Simulation summary

Task: estimate the DFT (r2SCAN) result for InB3N4 (P-43m, cubic).
Answer: hole mass (harmonic mean over directions) 0.902 m_e

Q: What does DFT (PBE) give for beta-RuNb?
A: The density is 10.12 g/cm³, the mean distance to the nearest neighbour is 2.745 Å, the lattice constant a is 3.169 Å and the mean distance from the Nb site to its 8 nearest neighbours is 2.745 Å.
In experiments on it, a = 3.184 Å (diffraction).

Task: estimate the DFT (PBE) result for AuReO4 (I41/a) (remark: without LO-TO splitting).
Answer: top optical phonon 913 cm⁻¹

Q: What does DFT (r2SCAN) give for NbTiVO6 (Cm, monoclinic)?
A: The mean electron mass is 2.15 electron masses.

Task: estimate the DFT (PBEsol) result for AlGaY2N4 (P2/m, monoclinic).
Answer: lattice constant a 5.430 Å, lattice constant b 3.234 Å, lattice constant c 5.614 Å, density 5.937 g/cm³ and mean distance to the nearest neighbour 2.211 Å

Q: What does GW (G0W0 from LDA) give for clausthalite (lead(II) selenide) (-1% biaxial strain in the (111) plane)?
A: The calculated band gap is 0.36 eV.
In experiments on unstrained PbSe (Fm-3m), the band gap is 0.27 eV (powder, diffuse reflectance).

Q: What does modified Tersoff (force field) give for diamond cubic Si (Fd-3m)?
A: The volume is 20.1 Å³ per atom.
Measurements on Si (Fd-3m) find a volume of 20.02 Å³/atom (298 K, diffraction).

Task: estimate the DFT (r2SCAN) result for Ti3ZrSi2Ge2 (Pm, monoclinic) (at 8 GPa).
Answer: density of states within about 0.2 eV of the Fermi level 0.357 states/eV per atom